MgZn2-type Li2Ca: calculated and measured properties

Volume. Calculations give 28.49 Å³/atom with PET-MAD-S 1.6 (machine-learned potential), 27.75 Å³/atom with vdW-DF-cx, 27.66 Å³/atom with PET-OMat-S (machine-learned potential), 28.42 Å³/atom with r²SCAN, 27.72 Å³/atom with PBE and 27.14 Å³/atom with PBEsol. In the lab it is 28.97 Å³/atom (diffraction).

Lattice constant c. Calculations give 10.01 Å with PBEsol. In the lab it is 10.25 Å (MgZn2 type (C14), X-ray diffraction), 10.23 Å (MgZn2 type (C14)), 10.28 Å (hexagonal, X-ray powder diffraction) and 10.219 Å (diffraction).

Lattice constant a. Calculations give 6.129 Å with PBEsol. Experiment gives 6.261 Å (MgZn2 type (C14)).

Formation energy. Calculations give -0.023 eV/atom with r²SCAN, -0.02 eV/atom with PBEsol, -0.019 eV/atom with vdW-DF-cx and -0.017 eV/atom with PET-MAD-S 1.6 (machine-learned potential). In the lab it is -8.099 kJ/mol, or -0.02798 eV/atom (formation enthalpy, solution calorimetry in liquid Al) and -8.1 kJ/mol, or -0.028 eV per atom (formation enthalpy, by solution calorimetry).